Formula  Space group  System  Method  Remark  Result  measured
tetragonal Cr2Au  I4/mmm  -  r²SCAN  doubtful  average DOS within approximately ±0.2 eV of the Fermi level 1.075 states/eV per atom; mean Fermi speed 2.900 10⁵ m/s  -
trigonal Tl9Sb2AsS9  P3m1  (11-20) biaxial strain, ε = +1%  revPBE  doubtful  hole conductivity effective mass (directional harmonic mean) 0.552 m₀  -
cubic FeCr2Te4  Fd-3m  -  HSE  -  largest single-site spin moment (m_max) 3.367 Bohr magnetons  -
tetragonal BaTiO3  P4mm  +1.2% uniaxial strain along [110]  GGA-PBEsol  without LO-TO splitting  ω_max(Γ) 514 cm⁻¹  unstrained BaTiO3 (P4mm): highest zone-centre phonon = 519 cm⁻¹ (polycrystal, Raman)
trigonal YLuAl2O6  P-3m1  (0001) biaxial strain, ε = -0.8%  MACE-MPA-0+D3(BJ) (machine-learned potential)  -  V/N 11.4 Å^3/atom  -
rhombohedral InSbSe3  R3m  -  PET-OMAD-S (machine-learned potential)  -  c11 59.46 GPa; c12 64.29 GPa; c13 47.36 GPa; c33 66.39 GPa; c44 -83.33 GPa  -
rock-salt indium nitride  Fm-3m  -  GGA-PBE  doubtful: the gap is so narrow that the bands may be crossed or inverted  calculated minimum vertical band gap 0.930 eV  InN (P63mc): band gap = 0.72 eV
hexagonal gallium nitride (GaN)  P-6m2  -  vdW-DF-C09  doubtful: it relaxed to a cell whose proportions differ from the given one's by over 8%; without LO-TO splitting  ω_max(Γ) 718 cm⁻¹  GaN (F-43m): highest zone-centre phonon = 552 cm⁻¹
W  Im-3m  -  r2SCAN+rVV10  -  average DOS within approximately ±0.2 eV of the Fermi level 0.391 states/eV per atom; mean Fermi speed 8.549 10⁵ m/s  -
tetragonal MoH  P4_2/mmc  constrained to the TiH lattice  GGA-PBE  -  average DOS within approximately ±0.2 eV of the Fermi level 0.665 states/eV per atom; mean Fermi speed 4.334 10⁵ m/s  -
wurtzite GaSb  P63mc  -0.5% biaxial strain in the (0001) plane  GGA-PBEsol  -  strain component in the direction normal to (0001) 0.163 %  -
willemite-II silicon nitride  -  (001) biaxial strain, ε = +2%  GGA-PBEsol  -  density 3.399 g/cm³; mean nearest-neighbour distance 1.757 Å; minimum first-shell distance around N 1.756 Å; longest N bond length in the first coordination shell 1.763 Å; strain component in the direction normal to (001) -2.124 %  unstrained Si3N4 (phase not stated): density = 3.2 g/cm³
HfTi5N6  C2/m  -  GGA-PBEsol  -  V/N 9.7 Å^3/atom  -
trigonal Hf2Zr4CN5  P3m1  -  SevenNet-0 (machine-learned potential)  -  V/N 12.2 Å^3/atom  -
trigonal Hf2S3Se  P3m1  -  r2SCAN+rVV10  -  CBM effective mass 0.60 m₀  -
hexagonal AlB5P6  P-62m  under 4 GPa  PBE+D3(BJ)  -  V/N 14.8 Å^3/atom  -